First-principles data

tetragonal Al3PAs2 (space group No. 119); GW (G0W0 from HSE06); calculated direct band gap: 2.831 eV
rhombohedral ordered Sn0.5Ge0.5S0.5Se0.5 (space group No. 160), +4.5% biaxial strain in the (0001) plane, other dimensions held; PBEsol (remark: doubtful: it relaxed to a cell whose proportions differ from the given one's by over 8%); calculated direct band gap: 0.294 eV
rhombohedral NaRhSe2 (space group No. 160); HSE06; calculated direct band gap: 1.777 eV; hole conductivity effective mass (directional harmonic mean): 0.735 mₑ
CdZn5S4Te2 (space group P3m1); HSE06; calculated direct band gap: 1.109 eV; hole conductivity effective mass (directional harmonic mean): 0.331 mₑ
tetragonal MgTe (space group No. 136), at 1.5 GPa; sX-LDA; calculated direct band gap: 2.803 eV; vs measured: MgTe (zincblende, F-43m) at ambient pressure: band gap 3.4 eV (direct, low temperature)
wurtzite AlSb (space group No. 186), -0.75% biaxial strain in the (0001) plane; LDA; calculated direct band gap: 1.091 eV; vs measured: unstrained AlSb (F-43m): smallest direct gap 2.3 eV
SrIn2P2 (space group R-3m), on the lattice of CaIn2P2; LDA; calculated direct band gap: 0.277 eV
trigonal BeTe (space group No. 164); HSE06+D3; calculated direct band gap: 3.460 eV; vs measured: BeTe (F-43m): smallest direct gap 4.2 eV
rhombohedral ordered In0.125Ga0.375Al0.5N (space group No. 160); HSE06; calculated direct band gap: 2.503 eV
tetragonal Sr2InO3Cl (space group No. 129); r2SCAN+D3(BJ); calculated direct band gap: 3.719 eV
hexagonal FrScS2 (space group No. 194); SG4; calculated direct band gap: 2.016 eV
SrHfO3 (space group R-3c); TPSS; calculated direct band gap: 4.315 eV; vs measured: SrHfO3 (Pnma): band gap 6.1 eV (film, spectroscopic ellipsometry)
orthorhombic AgTlTe (space group No. 62), -0.8% biaxial strain in the (001) plane; PBEsol; calculated direct band gap: 0.629 eV
Cs3TaSe2Po2 (space group Fmm2); revM06; calculated direct band gap: 3.756 eV
tetragonal LiCu2PSe4 (space group No. 121); r2SCANh; calculated direct band gap: 1.927 eV
rhombohedral B5P3AsSb (space group No. 160), +1.8% shear strain between [1-100] and [0001]; PBE0; calculated direct band gap: 3.170 eV; E(ε) − E(0): 1.699 meV/atom; shear component of the stress tensor: 2.283 GPa
Rb2AsCl5 (space group I4mm); PBEsol; calculated direct band gap: 3.304 eV
monoclinic ordered Mg0.6Zn0.4O (space group No. 12), -0.75% biaxial strain in the (010) plane; MGGAC; calculated direct band gap: 4.030 eV
orthorhombic GeO (space group No. 31); r2SCANh; calculated direct band gap: 2.862 eV
CH (space group P-3m1); HSE06; calculated direct band gap: 4.920 eV
rhombohedral ordered In0.2Al0.8Sb0.6As0.4 (space group No. 160), on the lattice of GaAl4Sb3As2; HISS+SOC; calculated direct band gap: 1.325 eV
monoclinic ordered PbS0.25Se0.5Te0.25 (space group No. 10); mBJ; calculated direct band gap: 0.784 eV
monoclinic Au2MgSiSe2Te2 (space group No. 5); HSE06; calculated direct band gap: 2.348 eV
tetragonal ordered Cs0.5K0.5NaTe (space group No. 99); r2SCAN0; calculated direct band gap: 3.693 eV
orthorhombic Ag2CdSiS4 (space group No. 31); HSE06; calculated direct band gap: 2.213 eV; vs measured: band gap 2.56 eV (powder, diffuse reflectance)
rhombohedral ordered SrS0.5Se0.5 (space group No. 166); HSE06; calculated direct band gap: 3.690 eV
tetragonal ordered MgS0.5Se0.5 (space group No. 141), at 2 GPa; r2SCAN+D4; calculated direct band gap: 2.963 eV
rhombohedral Al4C3, -3% uniaxial strain along [1-100]; DD-r2SCANH; calculated direct band gap: 3.070 eV
trigonal ordered Mg0.75Zn0.25O (space group No. 156); r2SCAN+D3(BJ); calculated direct band gap: 2.704 eV
monoclinic CdH4O2BrCl (space group No. 8), on the lattice of MgH4O2BrCl; HSE06; calculated direct band gap: 4.676 eV
2H-BaNiO3 (space group P63/mmc), -1.5% biaxial strain in the (10-10) plane; HSE12s; calculated direct band gap: 3.491 eV
cubic RbGaH4 (space group No. 216), +1% biaxial strain in the (111) plane; r2SCAN; calculated direct band gap: 5.356 eV